Simulation summary

We ran WC on W2RuFe3 in Ama2 and found that its net magnetization is 0.34 Bohr magnetons per atom.

When intermetallic Fe2CoPd2Ni in Amm2, no. 38 (ε_[010] = +3%, uniaxial) is calculated with r2SCAN, the net magnetization is 1.61 Bohr magnetons per atom.

When GdPt4In in F-43m (+0.75% biaxial strain in the (001) plane) is calculated with PBEsol, the net magnetization is 1.16 Bohr magnetons per atom.

When the strontium titanium manganese oxide Sr2TiMnO6 in P4/mmm, no. 123 (ε_[100] = -1%, uniaxial) is calculated with PBEsol (remark: not the ground state), the net magnetization is 0.30 Bohr magnetons per atom.

When the samarium titanium aluminum oxide Sm2TiAlO6 in P4/mmm, no. 123 (at 1.5 GPa) is calculated with PBE, the net magnetization is 1.10 Bohr magnetons per atom.

We ran PBEsol on intermetallic AgCuCoAl in F-43m, no. 216 (at 10 GPa) (remark: doubtful) and found that its net magnetization is 0.09 Bohr magnetons per atom.

We ran WC on intermetallic FeCo2Pd in C2/m, no. 12 and found that its net magnetization is 1.64 Bohr magnetons per atom.

We ran PBE on the cadmium nickel sulfide Cd3NiS4 in Amm2, no. 38 and found that its net magnetization is 0.25 Bohr magnetons per atom.

We ran PBE on cubic SrRuO3 (at 7.5 GPa) (remark: doubtful) and found that its net magnetization is 0.25 Bohr magnetons per atom. Experiment gives SrRuO3 (perovskite) at ambient pressure a saturation moment per atom of 0.32 μB (approximate, ground state).

When rhombohedral BiFeO3 in R3c, no. 161 is calculated with MS2 (remark: not the ground state), the net magnetization is 0.20 Bohr magnetons per atom. Experiment gives BiFeO3 (perovskite) a saturation moment per atom of 0.01 μB (in a saturating field, 5 K, weak ferromagnetism of canted antiferromagnet, epitaxial film, SQUID magnetometry).

We ran r2SCAN+rVV10 on intermetallic Ti3Ag5 in P4/mmm, no. 123 and found that its net magnetization is 0.33 Bohr magnetons per atom.

We ran PBEsol on intermetallic Li6CoSn2 in P-62m, no. 189 (keeping the Li6CoBi2 lattice) and found that its net magnetization is 0.12 Bohr magnetons per atom.

We ran r2SCAN on intermetallic RuCo in R-3m, no. 166 and found that its net magnetization is 0.00 Bohr magnetons per atom.

When intermetallic Fe3Co2Mn in P4/mmm, no. 123 is calculated with PBEsol, the net magnetization is 2.05 Bohr magnetons per atom.

When Fe2Co3Pt3 in P-4m2 (-0.8% biaxial strain in the (001) plane) is calculated with AM05, the net magnetization is 1.49 Bohr magnetons per atom.

When the strontium manganese copper oxide Sr2MnCu2O5 in Cmmm, no. 65 is calculated with PBE+U, the net magnetization is 0.00 Bohr magnetons per atom.

We ran revPBE on MnCoB2 in Pmn21 (+1% uniaxial strain along [100]) and found that its net magnetization is 0.47 Bohr magnetons per atom. In the lab, unstrained Co0.5Mn0.5B (alloy, Pnma) shows a saturation moment per atom of 0.4245 μB (VSM).

When the scandium iron oxide ScFe7O12 in Cm, no. 8 is calculated with PBE+U, the net magnetization is 0.25 Bohr magnetons per atom.

We ran LDA (VWN) on Co3NiFe4 in Im-3m and found that its net magnetization is 2.08 Bohr magnetons per atom.

We ran LAK on intermetallic CoNiIn in P3m1, no. 156 ((0001) biaxial strain, ε_∥ = +3%, ε_⊥ = 0) and found that its net magnetization is 0.66 Bohr magnetons per atom.

When intermetallic WMoZn12 in R-3m, no. 166 (-1.5% (0001) biaxial strain) is calculated with PW91, the net magnetization is 0.03 Bohr magnetons per atom.

When the magnesium chromium tantalum oxide Mg2Cr2Ta2O9 in C2/c, no. 15 is calculated with PBE+U, the net magnetization is 0.53 Bohr magnetons per atom.

When the lithium manganese indium antimonide LiMn6In3Sb3 in P-6m2, no. 187 is calculated with PBE, the net magnetization is 1.09 Bohr magnetons per atom.

When intermetallic Mn6GaSn in P-6m2, no. 187 is calculated with LDA, the net magnetization is 0.89 Bohr magnetons per atom.